Calculated properties

rock-salt LiBr (space group Fm-3m), neutral Br-on-Li antisite, 54-atom cell by DFT-HSE06 -> calculated max. energy gap near E_F 2.816 eV, calculated energy gap between occupied and unoccupied states 2.630 eV; vs experiment: undoped LiBr (Fm-3m): band gap = 7.6 eV
cubic ZnS, (110) facet, d_slab = 3.8 Å by DFT-PBEsol -> E_vac − E_CBM 3.2 eV; vs experiment: electron affinity = 3.8 eV ((110) face, photoemission ionisation energy minus band gap)
KHS (space group P2_1/m, No. 11), (010) facet, d_slab = 9.7 Å by DFT-HSE06 -> ionisation energy 5.7 eV
Sn2SiGeO8 (space group Immm, No. 71) by SevenNet-l3i5 (machine-learned potential) -> V/N 11 A^3/atom
AlInPSb (space group R3m, No. 160), silicon substituting for phosphorus, 1 in every 7 substituted by WC (remark: doubtful: it includes the strain energy of another functional's geometry) -> substitution energy E_sub 1.5 eV
PtRh (space group P4/mmm, No. 123), (110) facet, d_slab = 3.8 Å by DFT (LDA) -> DOS within ~0.2 eV of E_F 1.801 states/eV per atom
PbSnMg4O8 (space group F-43m, No. 216) by HSE06@PBE -> calculated energy gap between occupied and unoccupied states 2.448 eV
BiCs2SbO4 (space group C2, No. 5), nitrogen substituting for oxygen (next to 1 Sb), N doping level: 12.5% by DFT-PBE -> a 8.456 Å, cell parameter along the b axis 9.949 Å, lattice parameter c 5.950 Å, average distance from the dopant site to its nearest neighbor 2.015 Å, relative change in volume per atom 1.763 %
AlGaN2 (space group P3m1, No. 156), (11-20) facet, d_slab = 6.3 Å by HSE06@PBE -> calculated band gap 3.5 eV
VWN2 (space group Imm2), (100) surface, 4.2 Å film by PET-OMat-S (machine-learned potential) -> E_surf 2.7 J/m²
body-centered cubic Mo, (110) facet, d_slab = 6.6 Å by DFT-r2SCAN -> average nearest-neighbor distance ⟨d_NN⟩ 2.661 Å, vertical distance between the film's topmost and bottommost nuclei 4.289 Å, minimum interatomic distance 2.661 Å
AuCa3 (space group Pnma, No. 62), (100) facet, d_slab = 11.7 Å by DFT-r2SCAN -> DOS within ~0.2 eV of E_F 0.793 states/eV per atom